Computed values

Task: estimate the DFT (r2SCAN) result for In3Ga4P3As4 (space group R3m).
Answer: calculated E$_g$^dir 0.295 eV

Q: What does LAK give for CdBe$_4$S$_3$Te$_2$ (space group Imm2)?
A: The hole effective mass (harmonic mean over directions) is 0.452 mₑ.

Task: estimate the OFR2 result for silver nickel rhodium chloride (AgNiRhCl$_6$) (space group P-31m).
Answer: calculated E$_{gap}$ 0.90 eV

Task: estimate the DFT (PBEsol) result for calcium mercury oxide (Ca$_2$HgO$_3$) (space group Immm).
Answer: electron effective mass m* 0.31 mₑ

Task: estimate the DFT (r2SCAN) result for Ba2OsP2 (space group I4/mmm).
Answer: magnetic moment 0.07 μ_B/atom

Q: What does HSE06+D3 give for SiSeS (space group Pm)?
A: The density is 2.732 g/cc, the average distance from each atom to its closest neighbor is 2.177 Å, the a is 5.712 Å, the cell parameter along the b axis is 5.688 Å, the lattice parameter c is 10.41 Å and the conventional unit cell angle β is 90.14 degrees.
Experimentally, SiSeS (phase not stated) has a density of 2.67 g/cm³ (orthorhombic, shock-synthesised, X-ray density).

Q: What does DFT (PBEsol) give for nickel silicide (Ni$_5$Si) (space group Pmmn) (AFM stacking of FM (100) layers)?
A: The magnetic moment is 0.00 μ_B/atom.

Task: estimate the vdW-DF2 result for In$_8$Al$_2$P$_8$BiSb (space group Pm) (biaxial ε$_∥$ = -2%, (010) plane).
Answer: E$_{strain}$ 6.136 meV atom⁻¹ and average in-plane stress (tensile positive) -1.783 GPa

Q: What does r2SCAN+D3(BJ) give for Sc4Se3Te3 (space group R-3m)?
A: The E$_{form}$ is -1.65 eV per atom.

Q: What does PET-OMat-S (machine-learned potential) give for Ni5In2Sn (space group I4/mmm)?
A: The E$_{form}$ is -0.04 eV per atom.

Task: estimate the HLE17 result for magnesium lanthanum manganese oxide (MgLa$_2$MnO$_6$) (space group R-3).
Answer: calculated E$_{gap}$ 2.13 eV

Q: What does DFT (r2SCAN) give for TaW3Cu2 (space group Cmmm)?
A: The a is 3.255 Å, the cell parameter along the b axis is 4.274 Å, the lattice parameter c is 12.87 Å, the density is 15.94 g/cc and the average distance from each atom to its closest neighbor is 2.645 Å.

Q: What does N12 give for manganese iron germanide (MnFeGe$_2$) (space group P4/mmm) (-2.25% equibiaxial strain in (100), other strain components zero)?
A: The magnetic moment is 0.13 μ_B/atom.

Q: What does PET-OMAD-S (machine-learned potential) give for the Sc-Hf-In compound ScHfIn$_4$ (space group F-43m)?
A: The G$_{VRH}$ is 39.49 GPa, the Young's modulus E in the Hill approximation is 102.1 GPa, the second-order elastic constant C$_{11}$ is 133.9 GPa, the second-order elastic constant C$_{12}$ is 56.23 GPa, the second-order elastic constant C$_{44}$ is 39.92 GPa and the polycrystalline Poisson's ratio ν (Hill average) is 0.293.

Q: What does DFT (PBEsol) give for Au6Ag5 (space group Immm)?
A: The density of states within about 0.4 eV of the Fermi energy is 0.241 states/eV per atom.

Q: What does DFT (r2SCAN) give for the W-Mo compound W$_3$Mo$_2$ (space group Fmmm) (ε_[001] = +0.75%, uniaxial)?
A: The average volume per atom is 15.9 A^3/atom.

Q: What does DFT (r2SCAN) give for nickel palladium lead oxide (NiPdPb$_2$O$_8$) (space group Imm2) (remark: doubtful: the average over energy may be far from the value at the Fermi level itself, and can even change the other way)?
A: The density of states within about 0.4 eV of the Fermi energy is 0.330 states/eV per atom.

Task: estimate the DFT (r2SCAN) result for the Sr-La-Mg compound SrLa$_4$Mg (space group P4/mmm).
Answer: density of states within about 0.2 eV of the Fermi energy 1.272 states/eV per atom, G$_{VRH}$ 12.23 GPa, Young's modulus E in the Hill approximation 31.09 GPa, second-order elastic constant C$_{11}$ 40.51 GPa, second-order elastic constant C$_{12}$ 6.80 GPa and second-order elastic constant C$_{13}$ 19.56 GPa

Q: What does DFT (PBEsol) give for the Ir-Pt compound Ir$_5$Pt$_3$ (space group I-4m2)?
A: The E$_{form}$ is 0.09 eV per atom.

Q: What does HISS+SOC give for the Ir-Ag-Cu compound Ir$_4$AgCu (space group Amm2)?
A: The density of states within about 0.2 eV of the Fermi energy is 0.563 states/eV per atom.

Q: What does rev-vdW-DF2 give for Y2H2BrI3 (space group P-3m1) (P-3m1 order with 20% unlike pairs)?
A: The calculated E$_{gap}$ is 2.79 eV.

Task: estimate the hybrid DFT (HSE06) result for LaCuAuSn2 (space group I-4m2).
Answer: average volume per atom 23.2 A^3/atom

Q: What does DFT (r2SCAN) give for Hg5Cd2Te7 (space group R-3m)?
A: The average volume per atom is 28.3 A^3/atom.

Q: What does r2SCAN-L give for PdNi$_3$GeSi$_3$ (space group R3)?
A: The E$_{form}$ is -0.16 eV per atom.

Task: estimate the revTPSS result for gamma-TaNO.
Answer: calculated E$_{gap}$ 2.27 eV
Measurements on it find an optical gap of 2.15 eV (roughly, at an unstated temperature).

Q: What does hybrid DFT (HSE06) give for CrSb2Se6 (space group R3) (remark: doubtful: it includes the strain energy of another functional's geometry)?
A: The E$_{form}$ is -0.22 eV per atom.

Q: What does MACE-MPA-0 (machine-learned potential) give for Sr4CuAuBi2 (space group P4/mmm)?
A: The second-order elastic constant C$_{44}$ is 12.61 GPa, the polycrystalline Poisson's ratio ν (Hill average) is 0.259, the longitudinal sound speed in the polycrystalline material is 2.684 km/s, the shear sound speed (polycrystalline) is 1.532 km/s and the Debye temperature Θ$_D$ from the average sound velocity is 159.6 K.

Q: What does GAM give for AuInGeSe4 (space group I-4)?
A: The minimum optical phonon frequency ω$_{min}$ at the Γ point (imaginary modes negative) is 15.73 1/cm.

Task: estimate the hybrid DFT (HSE06) result for CaF2 (space group Fm-3m) (+3% biaxial strain in the (110) plane).
Answer: density 3.063 g/cc, average distance from each atom to its closest neighbor 2.362 Å, minimum distance from Ca to its nearest neighbors 2.362 Å, maximum first-shell bond length around calcium 2.431 Å and out-of-plane strain normal to (110) -2.381 %
As measured, unstrained CaF2 (Fm-3m) has a density of 3.18 g/cm³ (natural).

Q: What does MACE-MPA-0 (machine-learned potential) give for pyrochlore Y$_2$V$_2$O$_7$?
A: The average volume per atom is 11.8 A^3/atom.

Q: What does hybrid DFT (HSE06) give for the Ta-Mo compound Ta$_8$Mo (space group I4/mmm)?
A: The average volume per atom is 17.8 A^3/atom.

Task: estimate the hybrid DFT (HSE06) result for cesium palladium sulfide (Cs$_2$PdS$_2$) (space group Cmc2$_1$) (biaxial ε$_∥$ = -1.2%, (100) plane).
Answer: calculated E$_g$^dir 2.527 eV, E$_{strain}$ 1.992 meV atom⁻¹ and average in-plane stress (tensile positive) -0.830 GPa